DFT results

Within HSE12, BaMoS3 (Pm-3m) is found to have an atomic volume of 21.5 Å³/atom. Within r2SCAN+SOC, monoclinic La3Ru2Ge3 (C2/m) is found to have an atomic volume of 23.6 Å³/atom. tetragonal Mn2FeZnC (P4/mmm) was studied in GGA-PBEsol, where its atomic volume equals 10.8 Å³/atom. rhombohedral Pd3Ni3Ag2AuSn6 (R3) (under biaxial strain of -2% in the (10-10) plane) was studied in r²SCAN, where its atomic volume equals 17.7 Å³/atom. Within GGA-PBEsol, orthorhombic LiSr2AgP2 (Pmmn) is found to have an atomic volume of 22.0 Å³/atom. Within rev-vdW-DF2, hexagonal WSe2 (P-6m2) (pressure: 1 GPa) is found to have an atomic volume of 20.8 Å³/atom. In experiments on WSe2 (P63/mmc) at ambient pressure, the volume is 20.15 Å³/atom (diffraction). hexagonal TaW3Se8 (P-6m2) (under biaxial strain of +1.6% in the (0001) plane) was studied in rev-vdW-DF2, where its atomic volume equals 21.5 Å³/atom. tetragonal ordered Ta0.1Nb0.9 (P4/mmm) was studied in MACE-MPA-0 (machine-learned potential), where its atomic volume equals 18.3 Å³/atom. tetragonal NiHg8 (I4/mmm) was studied in GGA-PBEsol, where its atomic volume equals 20.9 Å³/atom. Within LDA, trigonal InS (P-3m1) is found to have an atomic volume of 24.9 Å³/atom. Experimentally, InS (Pnnm) has a volume of 23.29 Å³/atom (diffraction). rhombohedral MgSc2SnO6 (R3) was studied in r²SCAN, where its atomic volume equals 11.5 Å³/atom. Within GGA-PBEsol, tetragonal PtIn3 (I4/mmm) is found to have an atomic volume of 20.5 Å³/atom.